PdCoNi6 (R-3m) by PET-OMat-S (machine-learned potential) => V/N 11.5 A^3/atom
wurtzite MgO (P63mc) by revPBE => V/N 12.5 A^3/atom [lab value: MgO (Fm-3m): volume 9.33 Å³/atom (298 K, diffraction)]
InAlPAs (Pmm2), +1% uniaxial strain along [001] by DFT (PBEsol) => V/N 24.1 A^3/atom
trigonal AlSc2N3 (No. 164) by DFT (r2SCAN) => V/N 10.4 A^3/atom
monoclinic ordered Sn0.75Si0.25O2 (No. 12) by DFT (PBEsol) => V/N 11.0 A^3/atom
LaScSi2O7 (C2), at 12 GPa by DFT (PBE) => V/N 12.0 A^3/atom
tetragonal AlFeSc2O6 (No. 123), at 12 GPa by DFT (PBE) => V/N 9.4 A^3/atom
alpha-CsSO2F (Pnma), -1% biaxial strain in the (001) plane by DFT (PBEsol) => V/N 21.7 A^3/atom
orthorhombic BiSbO4 (No. 65), +1.6% (001) biaxial strain by MACE-MPA-0 (machine-learned potential) => V/N 15.1 A^3/atom [lab value: unstrained BiSbO4 (C2/c): volume 12.86 Å³/atom (293 K, diffraction)]
Hf2Br3Cl3 (Cm) by PBE+D3(BJ) => V/N 26.2 A^3/atom
trigonal Si2CGe (No. 156) by DFT (PBEsol) => V/N 15.7 A^3/atom
hexagonal SnO2 (No. 180) by rigid-ion Morse (force field) => V/N 24.0 A^3/atom [lab value: SnO2 (P42/mnm): volume 11.92 Å³/atom (diffraction)]
PbSiGe2 (P3m1) by DFT (PBEsol) => V/N 27.2 A^3/atom
ScInN2 (P4/mmm), at 1.5 GPa by DFT (PBE) => V/N 12.2 A^3/atom
rock-salt AgCl (Fm-3m) by DFT (PBEsol) => V/N 20.2 A^3/atom [lab value: volume 21.33 Å³/atom (diffraction)]
hexagonal Nb3Mn3YGe6 (No. 183), -1.6% (0001) biaxial strain by DFT (PBEsol) => V/N 15.7 A^3/atom
ScHfCu2 (P4/mmm) by MACE-MPA-0 (machine-learned potential) => V/N 17.1 A^3/atom
monoclinic ordered Sn0.25Si0.75 (No. 10) by DFT (r2SCAN) => V/N 23.3 A^3/atom
hexagonal AlTaHfC (No. 186) by DFT (PBE) => V/N 15.4 A^3/atom
tetragonal MgHgSeTe (No. 123) by PET-OMAD-S (machine-learned potential) => V/N 24.3 A^3/atom
rock-salt AgBr (Fm-3m), -0.5% biaxial strain in the (111) plane by DFT (r2SCAN) => V/N 24.1 A^3/atom [lab value: unstrained AgBr (Fm-3m): volume 24.04 Å³/atom (diffraction)]
tetragonal Mn2YBaO5 (No. 123) by DFT (PBEsol) (remark: not the ground state) => V/N 12.3 A^3/atom [lab value: Mn2YBaO5 (P4/nmm): volume 13.08 Å³/atom (diffraction)]
tetragonal Fe2SrAs2 (No. 139) by DFT (PBEsol) (remark: doubtful) => V/N 17.5 A^3/atom [lab value: volume 19.04 Å³/atom (diffraction)]
CuAu-I Ga0.5Al0.5As by DFT (PBEsol) => V/N 23.4 A^3/atom